Crystal; Space group; Theory; Result; observed
SnGd2S4; I-42d; r²SCAN+rVV10; calculated smallest valence-to-conduction band separation at the same k-point 1.89 eV; -
Li2GeTeO6; R3; HSE06; "calculated smallest valence-to-conduction band separation at the same k-point 3.95 eV; crystallographic density Dx 5.53 g/cc"; band gap 4.65 eV (powder, diffuse reflectance)
Lu2Te4O11; C2/c; r²SCAN+rVV10; calculated smallest valence-to-conduction band separation at the same k-point 3.79 eV; -
LiBH3; C2/m; HSE06; calculated smallest valence-to-conduction band separation at the same k-point 6.53 eV; -
AuAgRb2Br6; C2/m; HSE06; calculated smallest valence-to-conduction band separation at the same k-point 0.92 eV; -
Cs2AcIO6; Fm-3m; HSE06; "calculated smallest valence-to-conduction band separation at the same k-point 4.42 eV; crystallographic density Dx 6.95 g/cc; energy above the convex hull of competing phases -19 meV/atom"; -
As2P2S4; C2/c; r²SCAN; calculated smallest valence-to-conduction band separation at the same k-point 2.44 eV; -
ZnLi2SiS4; I-4; HSE06; "calculated smallest valence-to-conduction band separation at the same k-point 4.57 eV; crystallographic density Dx 2.51 g/cc; energy above the convex hull of competing phases -22 meV/atom"; -